DFT results

| Compound | Space group | Case | Theory | Remark | Result | expt. |
|---|---|---|---|---|---|---|
| β-mercury(II) sulfide | - | +0.75% biaxial strain parallel to (001) | MACE-MPA-0 (machine-learned potential) | - | strain energy per atom 0.350 meV per atom; average in-plane stress (tensile positive) 0.276 GPa | - |
| AlRu₂Y₃ | #123 | - | PBEsol | - | volume per atom 20 A^3/atom | - |
| silicon(IV) selenide | #164 | uniaxial strain ∥ [112̄0]: -3% | HSE06+D3 | - | volume per atom 21 A^3/atom | unstrained SiSe2 (Ibam): volume 28.25 Å³/atom (diffraction) |
| Sc2Si4O11 | P-1 | -0.8% uniaxial strain along [100] | r2SCAN+D3(BJ) | - | maximum first-shell bond length around scandium 2.085 angstrom; mean transverse normal strain 0.238 % | - |
| Cu₂Si₂U | #139 | - | PET-OMat-S (machine-learned potential) | - | VRH shear modulus G 68.24 GPa; Young's modulus (Voigt–Reuss–Hill average) 172.2 GPa; Hill-averaged Poisson ratio 0.262; longitudinal sound velocity vl (polycrystalline) 4.859 km/s; vt (polycrystal) 2.760 km/s; Debye temperature ΘD from the average sound velocity 365.5 K | - |
| In5P2As3 | I-4m2 | +0.8% biaxial strain in the (110) plane | PET-OMat-S (machine-learned potential) | - | strain energy per atom 0.800 meV per atom; average in-plane stress (tensile positive) 0.576 GPa | - |
| GdAuAl4Ge2 | R-3m | - | r²SCAN | - | magnetic moment per atom 0.9 μ_B/atom | - |
| Rb4ZnCdGeSn | Cm | on the lattice of Rb4ZnCdPbSn | PBEsol | doubtful: the gap is so narrow that the bands may be inverted | electron band mass 0.27 m_e | - |
| CaIn₂Pd₄Sn | #166 | - | r²SCAN | - | minimum optical phonon frequency ω_min at the Γ point (imaginary modes negative) 34.58 cm^-1 | - |
| 1T-silicon ditelluride | - | uniaxial strain ∥ [11̄00]: +1.2% | HSE06+D3(BJ) | - | volume per atom 25 A^3/atom | - |
| I₄KTl₃ | #65 | - | r²SCAN | - | formation energy per atom -1.1 eV per atom | - |
| ZnAlAsSe | R3m | - | r²SCAN | - | electron band mass 0.14 m_e | - |
| Mg4SSe2Te | Pmm2 | at 2 GPa | HSE06@PBE | - | calculated Eg (direct) 2.858 eV | - |
| AgCu₅Ni₂ | #12 | - | HSE06 | - | average DOS within approximately ±0.2 eV of the Fermi level 0.239 states/eV per atom; degree of spin polarisation around EF -14.72 %; maximum site-projected spin moment 0.871 Bohr magnetons | - |
| AlP₂Pt₁₀Ti | #139 | - | PBEsol | - | volume per atom 15 A^3/atom | - |
| Co₂CuTi₃ | #123 | - | r²SCAN | - | average DOS within approximately ±0.2 eV of the Fermi level 1.160 states/eV per atom | - |
| B₄InNP₄ | #160 | cell parameters taken from GaB₄NP₄ | HSE06 | - | average DOS within approximately ±0.2 eV of the Fermi level 0.187 states/eV per atom | - |
| AlCu₂Rh₂Ti₃ | #25 | +2.4% biaxial strain parallel to (001) | r²SCAN | - | average DOS within approximately ±0.2 eV of the Fermi level 0.858 states/eV per atom; strain energy per atom 4.309 meV per atom; average in-plane stress (tensile positive) 2.095 GPa | - |
| InSc₂Ti | #123 | - | PBEsol | - | average DOS within approximately ±0.2 eV of the Fermi level 1.167 states/eV per atom; average Fermi velocity 2.766 10⁵ m/s; VRH shear modulus G 39.87 GPa; Young's modulus (Voigt–Reuss–Hill average) 102.5 GPa; c11 132.4 GPa; c12 31.20 GPa | - |
| BCdH₅ | #15 | biaxially strained by -1.5% in the (001) plane, cell otherwise fixed | LDA | - | electron band mass 0.55 m_e | - |
| As₃Hf₂Mg₂Pt₄Sb | #5 | -1.6% biaxial strain parallel to (001) | SevenNet-l3i5 (machine-learned potential) | - | strain energy per atom 4.588 meV per atom; average in-plane stress (tensile positive) -2.296 GPa | - |
| CaTiN2 | I41/amd | - | r²SCAN | - | formation energy per atom -1.5 eV per atom | - |
| C9H8INO2S | P-1 | at 1.5 GPa | PET-MAD-S 1.6+D3(BJ) (machine-learned potential) | - | volume per atom 11 A^3/atom | C9H8INO2S (P-1) at ambient pressure: volume 12.69 Å³/atom (298 K, diffraction) |
| scheelite-type YVO4 | I41/a | -4.5% uniaxial strain along [001] | r²SCAN | - | strain energy per atom 14.16 meV per atom; uniaxial stress σ (positive in tension) -8.472 GPa | - |